Calculated properties

Q: What does PBE+D3(BJ) give for Zr2S2SeTe in P3m1 (remark: doubtful)?
A: The unit-cell parameter c is 12.65 Å.

Q: What does DFT (PBEsol) give for Ga2InN4Sc in P-42m (uniaxially strained by +1% along [100])?
A: The unit-cell parameter c is 4.783 Å, the mass per unit volume is 5.648 g/cm³, the mean nearest-neighbour distance is 2.008 Å, the smallest first-neighbour distance of nitrogen is 1.974 Å, the largest N–ligand distance in the first coordination shell is 2.142 Å and the mean transverse strain ε_trans is -0.386 %.

Experimentally, unstrained InN (P63mc) has a density of 6.81 g/cm³ (298 K). Experimentally, unstrained InN (wurtzite, P63mc) has a = 3.54, c = 5.71 Å.
Task: estimate the DFT (PBE) result for InN (-2.25% isotropic strain within the (10-10) plane).
Answer: unit-cell parameter c 5.647 Å, mass per unit volume 6.875 g/cm³, mean nearest-neighbour distance 2.161 Å, smallest first-neighbour distance of nitrogen 2.161 Å, largest N–ligand distance in the first coordination shell 2.167 Å and strain along the (10-10) plane normal 1.985 %

Q: What does DFT (PBEsol) give for MoN2Ta in P-6 (uniaxially strained by +1% along [11-20])?
A: The unit-cell parameter c is 5.726 Å, the mass per unit volume is 11.50 g/cm³, the mean nearest-neighbour distance is 2.054 Å, the smallest first-neighbour distance of tantalum is 2.131 Å, the largest Ta–ligand distance in the first coordination shell is 2.158 Å and the mean transverse strain ε_trans is -0.329 %.

Task: estimate the DFT (PBE) result for Si2CGe in P3m1 (-1% biaxial strain in the (10-10) plane).
Answer: unit-cell parameter c 5.920 Å, mass per unit volume 3.796 g/cm³, mean nearest-neighbour distance 2.042 Å, smallest first-neighbour distance of silicon 1.913 Å, largest Si–ligand distance in the first coordination shell 2.081 Å and strain along the (10-10) plane normal 1.017 %

Q: What does DFT (PBE) give for MgZn4O5 in I-4m2 (-1.5% biaxial strain in the (100) plane)?
A: The unit-cell parameter c is 22.64 Å, the mass per unit volume is 5.002 g/cm³, the mean nearest-neighbour distance is 1.987 Å, the smallest first-neighbour distance of zinc is 1.993 Å, the largest Zn–ligand distance in the first coordination shell is 2.001 Å and the strain along the (100) plane normal is 1.383 %.

Task: estimate the DFT (PBEsol) result for GaInO3 in R3c (+1% isotropic strain within the (10-10) plane).
Answer: unit-cell parameter c 13.95 Å, mass per unit volume 6.900 g/cm³, mean nearest-neighbour distance 1.982 Å, smallest first-neighbour distance of indium 2.120 Å, largest In–ligand distance in the first coordination shell 2.262 Å and strain along the (10-10) plane normal -0.806 %

Task: estimate the DFT (PBEsol) result for Ga5InN6 in P31m (-1% isotropic strain within the (10-10) plane).
Answer: unit-cell parameter c 5.212 Å, mass per unit volume 6.411 g/cm³, mean nearest-neighbour distance 1.948 Å, smallest first-neighbour distance of gallium 1.917 Å, largest Ga–ligand distance in the first coordination shell 1.970 Å and strain along the (10-10) plane normal 0.718 %

Q: What does DFT (PBEsol) give for CdSO4 in I-4 (remark: doubtful)?
A: The unit-cell parameter c is 7.619 Å.

Q: What does PBE+D3(BJ) give for HfSSe in P-6m2 (at 1 GPa) (remark: doubtful)?
A: The unit-cell parameter c is 12.13 Å.

Task: estimate the PBE+D3(BJ) result for ZnPb3O4 in P4mm (-0.5% uniaxial strain along [100]).
Answer: unit-cell parameter c 9.105 Å, mass per unit volume 8.487 g/cm³, mean nearest-neighbour distance 2.224 Å, smallest first-neighbour distance of oxygen 2.033 Å, largest O–ligand distance in the first coordination shell 2.357 Å and mean transverse strain ε_trans 0.253 %

Task: estimate the DFT (PBEsol) result for CoNiRuSi6 in P3m1 (+1.5% isotropic strain within the (10-10) plane).
Answer: unit-cell parameter c 9.743 Å, mass per unit volume 5.282 g/cm³, mean nearest-neighbour distance 2.316 Å, smallest first-neighbour distance of silicon 2.273 Å, largest Si–ligand distance in the first coordination shell 3.037 Å and strain along the (10-10) plane normal -1.785 %

Q: What does DFT (PBE) give for Cu2InGaSe4 in I-4 (+1.5% biaxial strain in the (110) plane)?
A: The unit-cell parameter c is 11.74 Å, the mass per unit volume is 5.305 g/cm³, the mean nearest-neighbour distance is 2.485 Å, the smallest first-neighbour distance of selenium is 2.453 Å, the largest Se–ligand distance in the first coordination shell is 2.662 Å and the strain along the (110) plane normal is -1.149 %.

Task: estimate the DFT (PBE) result for Li2NbO6Ta in R-3 (-3% isotropic strain within the (11-20) plane).
Answer: unit-cell parameter c 13.44 Å, mass per unit volume 6.131 g/cm³, mean nearest-neighbour distance 1.950 Å, smallest first-neighbour distance of tantalum 1.969 Å, largest Ta–ligand distance in the first coordination shell 1.995 Å and strain along the (11-20) plane normal 1.744 %

Q: What does DFT (PBEsol) give for Cu2CN2 in I4/mmm (-0.75% biaxial strain in the (100) plane)?
A: The unit-cell parameter c is 9.269 Å, the mass per unit volume is 4.692 g/cm³, the mean nearest-neighbour distance is 1.576 Å, the smallest first-neighbour distance of nitrogen is 1.241 Å, the largest N–ligand distance in the first coordination shell is 1.241 Å and the strain along the (100) plane normal is 0.955 %.

Task: estimate the DFT (PBEsol) result for As2BGa in R3m (+2% isotropic strain within the (10-10) plane).
Answer: unit-cell parameter c 18.85 Å, mass per unit volume 5.118 g/cm³, mean nearest-neighbour distance 2.191 Å, smallest first-neighbour distance of boron 2.089 Å, largest B–ligand distance in the first coordination shell 2.255 Å and strain along the (10-10) plane normal -1.107 %

Task: estimate the DFT (PBE) result for C2PbSi in P3m1 (-1.5% isotropic strain within the (10-10) plane).
Answer: unit-cell parameter c 5.624 Å, mass per unit volume 7.679 g/cm³, mean nearest-neighbour distance 1.970 Å, smallest first-neighbour distance of lead 2.180 Å, largest Pb–ligand distance in the first coordination shell 2.291 Å and strain along the (10-10) plane normal 0.706 %

Q: What does DFT (PBE) give for C3Hf4N4Zr3 in I4mm (uniaxially strained by +1% along [100])?
A: The unit-cell parameter c is 32.28 Å, the mass per unit volume is 10.38 g/cm³, the mean nearest-neighbour distance is 2.288 Å, the smallest first-neighbour distance of carbon is 2.261 Å, the largest C–ligand distance in the first coordination shell is 2.317 Å and the mean transverse strain ε_trans is -0.218 %.

Q: What does DFT (PBE) give for Al2N7Sc5 in R-3m (uniaxially strained by +1.5% along [11-20])?
A: The unit-cell parameter c is 52.98 Å, the mass per unit volume is 4.169 g/cm³, the mean nearest-neighbour distance is 2.168 Å, the smallest first-neighbour distance of aluminum is 2.099 Å, the largest Al–ligand distance in the first coordination shell is 2.154 Å and the mean transverse strain ε_trans is -0.311 %.

Task: estimate the DFT (PBE) result for Ba2HfO6Pb in P4/mmm (uniaxially strained by +4.5% along [100]).
Answer: unit-cell parameter c 8.448 Å, mass per unit volume 7.865 g/cm³, mean nearest-neighbour distance 2.293 Å, smallest first-neighbour distance of hafnium 2.052 Å, largest Hf–ligand distance in the first coordination shell 2.232 Å and mean transverse strain ε_trans -0.907 %

Task: estimate the DFT (PBEsol) result for Pb2HfSnO6 in I4/m (+0.8% biaxial strain in the (100) plane).
Answer: unit-cell parameter c 8.321 Å, mass per unit volume 9.815 g/cm³, mean nearest-neighbour distance 2.181 Å, smallest first-neighbour distance of lead 2.643 Å, largest Pb–ligand distance in the first coordination shell 3.192 Å and strain along the (100) plane normal -0.710 %

Q: What does DFT (PBEsol) give for MgAl in R-3m (-1% uniaxial strain along [1-100])?
A: The unit-cell parameter c is 14.43 Å, the mass per unit volume is 2.234 g/cm³, the mean nearest-neighbour distance is 2.966 Å, the smallest first-neighbour distance of magnesium is 2.966 Å, the largest Mg–ligand distance in the first coordination shell is 3.046 Å and the mean transverse strain ε_trans is 0.273 %.

In experiments on unstrained FeNi (tetrataenite, P4/mmm), the density is 8.28 g/cm³.
Task: estimate the DFT (PBEsol) result for FeNi in R-3m (uniaxially strained by -2% along [11-20]).
Answer: unit-cell parameter c 12.24 Å, mass per unit volume 8.927 g/cm³, mean nearest-neighbour distance 2.420 Å, smallest first-neighbour distance of iron 2.420 Å, largest Fe–ligand distance in the first coordination shell 2.486 Å and mean transverse strain ε_trans 0.607 %

Measurements on unstrained Be12Ti (I4/mmm) find a = 7.376, c = 4.2 Å (powder, 303 K, X-ray diffraction) and a density of 2.26 g/cm³ (X-ray density).
Q: What does DFT (PBE) give for Be12Ti in I4/mmm (+2.25% biaxial strain in the (100) plane)?
A: The unit-cell parameter c is 4.259 Å, the mass per unit volume is 2.227 g/cm³, the mean nearest-neighbour distance is 2.192 Å, the smallest first-neighbour distance of titanium is 2.553 Å, the largest Ti–ligand distance in the first coordination shell is 2.822 Å and the strain along the (100) plane normal is -0.241 %.